DFT results

tetragonal Ag1 Ni1 Sc2 V2 (P4/mmm, no. 123)
functional: PBEsol
cell volume per atom: 15.9 Å³/atom

monoclinic Ca2 Ga1 Mn2 (C2/c, no. 15)
functional: PBE
cell volume per atom: 22.8 Å³/atom

monoclinic Se4 Ta1 Y1 (C2/c, no. 15)
functional: SevenNet-l3i5 (machine-learned potential)
cell volume per atom: 25.4 Å³/atom

tetragonal Ge1 Mg1 O2 (P4mm, no. 99)
functional: rev-vdW-DF2
cell volume per atom: 15.5 Å³/atom

GaAlPSb (R3m)
functional: PBEsol
cell volume per atom: 24.6 Å³/atom

monoclinic ordered In0.25Ga0.25Al0.5N (Cm, no. 8), [010] axis strained uniaxially by +1.2%
functional: SevenNet-l3i5 (machine-learned potential)
cell volume per atom: 12.2 Å³/atom

CaZn3S4 (P3m1)
functional: PET-OMAD-S (machine-learned potential)
cell volume per atom: 21.5 Å³/atom

Sn3GeSi2 (P3m1)
functional: PBE
cell volume per atom: 28.5 Å³/atom

tetragonal Al4 Co1 Rh2 Ru1 (P4mm, no. 99), -1.5% equibiaxial strain in (001)
functional: PBEsol
cell volume per atom: 12.5 Å³/atom

tetragonal Ge2 Pt3 Si1 Ti3 (I-4m2, no. 119)
functional: PET-OMAD-S (machine-learned potential)
cell volume per atom: 17.0 Å³/atom

cubic Cl6 K2 Ta1 (Fm-3m, no. 225), [110] axis strained uniaxially by +2%
functional: PBEsol
cell volume per atom: 25.9 Å³/atom
measured: unstrained Cl6 K2 Ta1 (Fm-3m): volume = 27.72 Å³/atom (293 K, diffraction)

Ga1 N1, [1-100] axis strained uniaxially by -1%
functional: PET-OMat-S (machine-learned potential)
cell volume per atom: 11.7 Å³/atom
measured: unstrained Ga1 N1 (P63mc): volume = 11.52 Å³/atom (diffraction)

tetragonal Cl1 H1 Sr1 (P4/nmm, no. 129)
functional: PET-OMAD-S (machine-learned potential)
cell volume per atom: 18.8 Å³/atom
measured: volume = 19.50 Å³/atom (diffraction)

orthorhombic B2 Co1 Fe3 (Fmm2, no. 42), +0.8% equibiaxial strain in (010)
functional: LDA
cell volume per atom: 8.3 Å³/atom

orthorhombic Mo1 O5 W1 (Amm2, no. 38), +3.6% equibiaxial strain in (001)
functional: LDA
cell volume per atom: 13.5 Å³/atom

tetragonal ordered Zr0.25Ti0.75O2 (P-4m2, no. 115), [110] axis strained uniaxially by +1.5%
functional: rigid-ion Morse (force field)
cell volume per atom: 12.3 Å³/atom

monoclinic Al2 Ge1 O7 Si1 (Cm, no. 8)
functional: r2SCAN+D3(BJ)-ATM
cell volume per atom: 10.4 Å³/atom

Sr2SnS4 (Ama2), +2.4% biaxial strain in the (010) plane
functional: PBEsol
cell volume per atom: 27.0 Å³/atom
measured: unstrained Sr2SnS4 (Ama2): volume = 26.61 Å³/atom (diffraction)

GaAl2BP4 (P3m1)
functional: PBEsol
cell volume per atom: 18.1 Å³/atom

hexagonal Rh5 Y1 (P6/mmm, no. 191)
functional: SevenNet-0 (machine-learned potential)
cell volume per atom: 17.2 Å³/atom
measured: volume = 16.38 Å³/atom (diffraction)

orthorhombic ordered AgI0.5Br0.5 (Imm2, no. 44)
functional: PBE
cell volume per atom: 27.1 Å³/atom

tetragonal ordered In0.5Al0.5P (P-4m2, no. 115), +1.6% equibiaxial strain in (001)
functional: LDA
cell volume per atom: 22.5 Å³/atom

rock salt TiC, at a pressure of 4 GPa
functional: PBEsol
cell volume per atom: 9.8 Å³/atom
measured: TiC (Fm-3m) at ambient pressure: volume = 10.13 Å³/atom (diffraction)

rhombohedral N5 Sc3 Y2 (R-3m, no. 166), -3% equibiaxial strain in (0001)
functional: PET-OMat-S (machine-learned potential)
cell volume per atom: 12.2 Å³/atom